Calculated properties

Calculations on Sr2NH (R-3m) with GGA-PBEsol yield a ΔE$_f$ of -0.72 eV atom⁻¹.
With r²SCAN, we obtain for Mo$_2$PSi (P$\bar{6}$m2) a volume of 14.6 Å³ per atom.
Calculations on rock-salt CaS (Fm$\bar{3}$m) with r²SCAN yield a Poisson's ratio (Voigt–Reuss–Hill average) of 0.216, a longitudinal wave velocity of the polycrystalline aggregate of 6.776 km s⁻¹, an aggregate shear-wave velocity V$_S$ of 4.077 km s⁻¹ and a Debye temperature from elastic constants of 470.7 K.
Calculations on IrCu (P4/mmm) with GGA-PBE yield an electronic density of states near the Fermi level (within about 0.2 eV) of 1.582 states/eV per atom, an average Fermi velocity of 3.331 10⁵ m/s, a VRH shear modulus G of 72.28 GPa, a VRH-averaged elastic modulus E of 196.1 GPa, an elastic stiffness coefficient c$_{11}$ of 354.2 GPa and an elastic stiffness coefficient c$_{12}$ of 185.2 GPa.
With GGA-PBEsol, we obtain for NiOs3Al4 (Im-3m) a longitudinal wave velocity of the polycrystalline aggregate of 5.649 km s⁻¹, an aggregate shear-wave velocity V$_S$ of 2.995 km s⁻¹ and a Debye temperature from elastic constants of 422.6 K.
With GGA-PBE, we obtain for ZnGeN2 (R-3m) (-1.2% biaxial strain in the (0001) plane) a calculated lowest direct band-gap energy E$_{dir}$ of 1.186 eV. When ZnGeN2 (Pna21) is measured, the band gap is 3.4 eV (vapor-liquid-solid grown, photoluminescence).
With GGA-PBEsol, we obtain for L12 Al$_3$Y (remark: doubtful) an electronic density of states near the Fermi level (within about 0.2 eV) of 0.307 states/eV per atom.
Calculations on RbK3Br4 (Pm-3m) with GGA-PBE yield a volume of 39.2 Å³ per atom.
Calculations on NiCuAl (P3m1) with r²SCAN yield an electronic density of states near the Fermi level (within about 0.2 eV) of 0.508 states/eV per atom, an average Fermi velocity of 5.112 10⁵ m/s, a VRH shear modulus G of 59.69 GPa, a VRH-averaged elastic modulus E of 158.4 GPa, an elastic stiffness coefficient c$_{11}$ of 239.0 GPa and an elastic stiffness coefficient c$_{12}$ of 108.3 GPa.
With PBEsol+SOC, we obtain for hcp Os (+0.8% biaxial strain in the (0001) plane) an electronic density of states near the Fermi level (within about 0.2 eV) of 0.614 states/eV per atom and an average Fermi velocity of 7.445 10⁵ m/s.
With MACE-MPA-0 (machine-learned potential), we obtain for Ge (-0.75% biaxial strain in the (001) plane) an E$_{strained}$ − E$_{unstrained}$ of 0.971 meV/atom and a half-trace of the in-plane stress tensor (compression negative) of -0.890 GPa.
Calculations on InP (-1% biaxial strain in the (111) plane) with PW91 yield a volume of 25.9 Å³ per atom. Experiment gives unstrained InP (F-43m) a volume of 25.27 Å³/atom (diffraction).
Calculations on PdS$_3$Sr$_2$ (Immm) with GGA-PBEsol yield a volume of 23.2 Å³ per atom.
Calculations on B2 CsI with GW (G₀W₀@PBE) yield a calculated lowest direct band-gap energy E$_{dir}$ of 5.668 eV. In the lab, it shows a band gap of 6.3 eV (B2 (CsCl-type)).
With GGA-PBE, we obtain for Al$_2$LaSb$_2$ (P$\bar{3}$m1) a volume of 27.6 Å³ per atom.
Calculations on MgSe$_2$Zn (R$\bar{3}$m) with GGA-PBEsol yield a VRH shear modulus G of 35.13 GPa, a VRH-averaged elastic modulus E of 90.79 GPa, an elastic stiffness coefficient c$_{11}$ of 123.9 GPa, an elastic stiffness coefficient c$_{12}$ of 51.83 GPa and an elastic stiffness coefficient c$_{13}$ of 42.88 GPa.